Simulation summary

LaCo$_3$Sn$_2$ (P6$_3$/mmc, #194) by r2SCAN → ΔE$_f$ -0.18 eV atom⁻¹
Zr4FeIr (I422) by r2SCAN → ΔE$_f$ -0.36 eV atom⁻¹
Rb$_2$LiRhF$_6$ (Fm$\bar{3}$m, #225) by r2SCAN → ΔE$_f$ -2.66 eV atom⁻¹
Ba$_8$Sb (I4/mmm, #139) by r2SCAN → ΔE$_f$ -0.28 eV atom⁻¹
La$_2$PdCu$_3$Ge$_4$ (P$\bar{4}$m2, #115) by r2SCAN → ΔE$_f$ -0.64 eV atom⁻¹
Cs$_3$Cd$_2$Cl$_7$ (I4/mmm, #139) by r²SCAN+rVV10 → ΔE$_f$ -1.95 eV atom⁻¹
Li$_3$Co$_3$(PO$_4$)$_4$ (P1, #1) by r²SCAN+U → ΔE$_f$ -2.13 eV atom⁻¹
Er$_2$Zn(SO$_4$)$_2$(TeO$_3$)$_2$ (P$\bar{1}$, #2) by r2SCAN → ΔE$_f$ -2.09 eV atom⁻¹
Cs2PbPuO6 (C2/m) by r2SCAN → ΔE$_f$ -1.95 eV atom⁻¹
potassium lithium yttrium fluoride (KLiYF$_5$) (P2$_1$/c, #14) by r2SCAN → ΔE$_f$ -3.81 eV atom⁻¹
SrCaBi$_3$ (Pnna, #52) by r²SCAN+rVV10 → ΔE$_f$ -0.81 eV atom⁻¹
Sr$_{11}$Ca (P4/mmm, #123) by r2SCAN → ΔE$_f$ 0.01 eV atom⁻¹
C$_{14}$H$_{24}$FeKN$_8$ (I4/m, #87) by r²SCAN+rVV10 → ΔE$_f$ -0.08 eV atom⁻¹
Ca4NiZn3 (Pmm2) by r2SCAN → ΔE$_f$ -0.21 eV atom⁻¹
Au3TiTe4 (P-43m) by r²SCAN+rVV10 → ΔE$_f$ -0.29 eV atom⁻¹
CeAsO$_3$ (P2$_1$/m, #11) by r²SCAN+U → ΔE$_f$ -2.72 eV atom⁻¹
cesium hexachloroplutonate(IV) (Cs$_2$PuCl$_6$) (Fm$\bar{3}$m, #225) by r²SCAN+rVV10 → ΔE$_f$ -2.33 eV atom⁻¹; vs lab value: Cs2PuCl6 (P-3m1): formation enthalpy = -1982 kJ/mol, or -2.282 eV/atom (298.15 K, selected value of the NEA critical review)
RbMnSb (P4/nmm) by r²SCAN+rVV10 → ΔE$_f$ -0.52 eV atom⁻¹
Ta$_4$NbSn$_2$ (R$\bar{3}$m, #166) by r2SCAN → ΔE$_f$ -0.03 eV atom⁻¹
Ba8IrPt3 (R-3m) by r²SCAN+rVV10 → ΔE$_f$ -0.54 eV atom⁻¹
NbMn$_4$Sn (F$\bar{4}$3m, #216) by r2SCAN → ΔE$_f$ 0.03 eV atom⁻¹
CaZrBi$_2$ (R$\bar{3}$m, #166) by r²SCAN+rVV10 → ΔE$_f$ -0.74 eV atom⁻¹
RaAgF$_6$ (R$\bar{3}$m, #166) by r2SCAN → ΔE$_f$ -2.22 eV atom⁻¹
Rb$_4$K$_3$LiBr$_8$ (R$\bar{3}$m, #166) by r²SCAN+rVV10 → ΔE$_f$ -1.91 eV atom⁻¹